Simulation summary

| formula | symmetry | system | functional | remark | result | experiment |
|---|---|---|---|---|---|---|
| Cs2SCl4Br2 | I4/mmm | Se substituting for Br, 1 in 8 | DFT-HSE06 | doubtful: the run may have ended in a false, metastable or unconverged electronic or spin state | theoretical largest gap near EF 2.118 eV; theoretical HOMO-LUMO gap 0.000 eV | - |
| wolframite-type GaTaO4 | P2/c | Se substituting for O (next to 1 Ga and 2 Ta), 1 in 16 | HISS | doubtful: the cell isn't fully relaxed | theoretical largest gap near EF 3.677 eV; theoretical HOMO-LUMO gap 3.677 eV | undoped GaTaO4 (P2/c): band gap = 4.61 eV (powder, diffuse reflectance) |
| NbTaO5 | P2/m | S atom occupying an O lattice site (S_O) (site 4 of 6), 1/20 substitution | DFT-HSE06 | - | theoretical largest gap near EF 2.524 eV; theoretical HOMO-LUMO gap 2.524 eV | - |
| orthorhombic BeSiN2 | - | - | GW (G0W0 from r2SCAN) | - | theoretical largest gap near EF 6.859 eV; theoretical HOMO-LUMO gap 6.859 eV | - |
| SrPdBi2O6 | R3 | Na substituting for Sr, 1 in 4 | DFT-HSE06 | doubtful | theoretical largest gap near EF 1.026 eV | - |
| Pb2SeTe | Pmm2 | Bi atom occupying a Se lattice site (Bi_Se), 1/8 substitution | DFT-HSE06 | - | theoretical largest gap near EF 0.548 eV; theoretical HOMO-LUMO gap 0.000 eV | undoped PbSe0.5Te0.5 (alloy, Fm-3m): band gap = 0.3 eV (300 K, optical gap) |
| chalcopyrite CdGeAs2 | I-42d | Pb atom occupying a Ge lattice site (Pb_Ge), 1/8 substitution | DFT-HSE06 | - | theoretical largest gap near EF 0.280 eV; theoretical HOMO-LUMO gap 0.280 eV | undoped CdGeAs2 (I-42d): band gap = 0.57 eV |
| NaLaS2O8 | P-1 | Eu substituting for La, 1 in 4 | HISS | doubtful | theoretical largest gap near EF 3.920 eV | - |